First-principles data

hexagonal NbIr3 intermetallic in P63/mmc by r²SCAN -> average volume per atom 14.8 Å³ per atom; vs experimental value: NbIr3 (Pm-3m): volume 14.72 Å³/atom (diffraction)
rhombohedral magnesium aluminate in R3m, -3.6% uniaxial strain along [11-20], other dimensions held by mBEEF -> theoretical smallest valence-to-conduction band gap at the same k-point 5.987 eV
cubic BaSrPbRuO6 in F-43m by PBEsol+DMFT (remark: not the ground state) -> largest lasting magnetic moment of any d shell in the paramagnetic regime 2.619 Bohr magnetons, maximum equal-time d-shell moment 2.898 Bohr magnetons
monoclinic WTaMoCo5 intermetallic in Cm by r²SCAN -> E_form 0.16 eV per atom
cubic krypton in Fm-3m, at 8 GPa by r2SCAN+D3(BJ) -> average volume per atom 28.4 Å³ per atom
rhombohedral magnesium gallium oxide (Mg3Ga2O6) in R3m by MACE-MPA-0 (machine-learned potential) (remark: without LO-TO splitting) -> ω_max(Γ) 615 1/cm
orthorhombic C6H3I3 in P212121, at 4.5 GPa by DSH -> theoretical band gap Eg 4.15 eV
L12 CrPd3 in Pm-3m, +0.8% biaxial strain in the (001) plane by HSE06 (remark: doubtful) -> average volume per atom 15.0 Å³ per atom
rhombohedral gallium indium aluminum nitride (GaIn3AlN5) in R3m, -2.25% uniaxial strain along [11-20] by HSE06 -> theoretical smallest valence-to-conduction band gap at the same k-point 1.072 eV, strain energy per atom 4.426 meV/atom, longitudinal stress in uniaxial tension (+) or compression (−) -4.690 GPa
rhombohedral europium oxyfluoride by HSE06 -> largest atomic spin magnetic moment 5.905 Bohr magnetons
WCoNi6 in P4/mmm by PET-OMat-S (machine-learned potential) -> G_VRH 90.69 GPa, Young's modulus (Voigt–Reuss–Hill average) 238.2 GPa, C11 297.4 GPa, C12 172.4 GPa, C13 175.2 GPa, C33 275.7 GPa
tetragonal calcium tin niobium oxide (CaSnNb2O8) in I-4m2 by PBEsol -> average electron effective mass 0.85 mₑ